ruthenium monosilicide [P6$_3$/mmc, hexagonal], wurtzite starting geometry
functional: HSE
calculated band gap: 0.00 eV
measured: RuSi (P213): band gap 0.31 eV (activated resistivity)

ScBiO$_3$ [Cc, monoclinic]
functional: DFT-LDA
remark: doubtful
hole mass (harmonic mean over directions): 1.856 m_e

TiSnS$_2$Se$_2$ [P3m1, trigonal]
functional: PBE0
remark: doubtful: the step to a band edge, which was taken from another method's bands, may not hold here
calculated smallest direct gap: 1.591 eV

Pb$_6$OSe$_5$ [C2/m, monoclinic]
functional: SevenNet-0 (machine-learned potential)
volume: 28.7 Å³ per atom

Mn$_2$PCl [R-3m, rhombohedral], at 6 gigapascals
functional: r²SCAN
magnetic moment: 0.00 μB per atom

ordered Sn$_{0.5}$Ge$_{0.5}$P [R3m, rhombohedral]
functional: PBE+D3(BJ)
remark: without LO-TO splitting
highest zone-center phonon: 410 cm⁻¹

BAlNSb [Pmm2], at 6 GPa
functional: GGA-PBEsol
longest distance from N to its first shell of neighbours: 1.565 Å
change in volume: -6.043 %

RuCoAl$_2$ [P4/mmm, tetragonal]
functional: r²SCAN
density of states within about 0.2 eV of the Fermi level: 0.465 states/eV per atom
mean Fermi velocity: 4.569 10⁵ m/s

MgZn$_3$S$_2$Se$_2$ [P3m1, trigonal]
functional: GGA-PBE
remark: without LO-TO splitting
highest zone-center phonon: 363 cm⁻¹

ordered GaP$_{0.75}$As$_{0.25}$ [Amm2, orthorhombic]
functional: PET-OMat-S (machine-learned potential)
volume: 21.6 Å³ per atom

bcc elemental iron [Im-3m, cubic]
functional: r2SCAN+rVV10
volume: 11.6 Å³ per atom
measured: volume 11.76 Å³/atom (298 K, diffraction)

CaHfNi$_4$Si$_4$ [C2/m, monoclinic]
functional: PW91
density of states within about 0.2 eV of the Fermi level: 0.608 states/eV per atom

InGa$_2$PSb$_2$ [I-4m2, tetragonal]
functional: GGA-PBEsol
lattice constant a: 4.247 Å
lattice constant c: 18.20 Å
density: 5.347 g/cm³
mean distance to the nearest neighbour: 2.566 Å

ZrPtP$_2$Br$_2$ [Pm, monoclinic], at the lattice parameters of ZrPtP$_2$Cl$_2$
functional: vdW-DF-cx
remark: doubtful: the gap is so narrow that the bands may be crossed or inverted
calculated smallest direct gap: 0.192 eV

cubic monostrontium ruthenate [Pm-3m, cubic]
functional: r²SCAN
magnetic moment: 0.45 μB per atom
measured: SrRuO3 (orthorhombic): saturation moment per atom 0.28 μB (low temperature)

Co$_7$GeSi [P3m1, trigonal], at 6 gigapascals
functional: GGA-PBE
magnetic moment: 0.95 μB per atom

CrNiAs [P-62m]
functional: r²SCAN
magnetic moment: 1.05 μB per atom
measured: saturation moment per atom 0.3713 μB (powder, 4.2 K, SQUID magnetometry)

WTe2, sheet, +1.6% uniaxial strain in its plane, at right angles to a shortest lattice vector, other dimensions held
functional: HSE06@PBE
electron affinity: 3.24 eV

B1 zirconium mononitride
functional: GGA-PBE
remark: without LO-TO splitting
highest zone-center phonon: 476 cm⁻¹

Pb5STe4 [I4/mmm], +1% biaxial strain in the (001) plane
functional: AM05
hole mass (harmonic mean over directions): 0.128 m_e
energy relative to the unstrained cell: 2.499 meV/atom
mean in-plane stress, positive in tension: 1.166 GPa

LiYZr$_2$O$_6$ [Amm2, orthorhombic]
functional: GGA-PBEsol
calculated smallest direct gap: 3.851 eV

LaCu$_2$ [P6/mmm, hexagonal]
functional: PW91
volume: 21.0 Å³ per atom
measured: volume 20.81 Å³/atom (diffraction)

Al$_3$PAs$_2$ [P3m1, trigonal]
functional: GFN1-xTB (tight binding)
lowest optical phonon at the zone centre (negative if imaginary): 37.59 cm⁻¹

GeSi4 [R3m], +1.5% biaxial strain in the (0001) plane
functional: PET-MAD-S 1.6 (machine-learned potential)
volume: 21.1 Å³ per atom

Cs$_2$FI [P4/mbm, tetragonal]
functional: HSE06@PBE
calculated smallest direct gap: 4.159 eV

Ag$_5$CuSn$_2$ [Pm, monoclinic], uniaxial [100] strain of -1%
functional: PET-OMat-S (machine-learned potential)
volume: 18.7 Å³ per atom

cubic Ti$_3$Sb, uniaxial [110] strain of -3%
functional: GGA-PBE
density: 6.226 g/cm³
mean distance to the nearest neighbour: 2.678 Å
shortest distance from Ti to its first shell of neighbours: 2.600 Å
longest distance from Ti to its first shell of neighbours: 3.297 Å
mean transverse strain: 1.282 %

ScCu$_2$InO$_4$ [P-3m1, trigonal], uniaxial [1-100] strain of +2%, laterally clamped
functional: MACE-MPA-0+D3(BJ) (machine-learned potential)
energy relative to the unstrained cell: 3.063 meV/atom
uniaxial stress, positive in tension: 3.561 GPa

Nb$_4$C$_3$N [P-6m2, hexagonal]
functional: LAK
remark: doubtful: it includes the strain energy of another functional's geometry
energy relative to the Fmm2 order: -0.527 meV/atom

zinc silicon nitride [P3m1, trigonal]
functional: PET-OMAD-S (machine-learned potential)
volume: 10.5 Å³ per atom

TiTaSi$_2$ [Pmmm, orthorhombic]
functional: DFT-LDA
volume: 14.6 Å³ per atom

Co3Ni5Si3Ge [Pm], +3.38% shear strain between [001] and [100]
functional: DFT-LDA
density of states within about 0.4 eV of the Fermi level: 0.602 states/eV per atom
energy relative to the unstrained cell: 2.619 meV/atom
shear stress: 2.420 GPa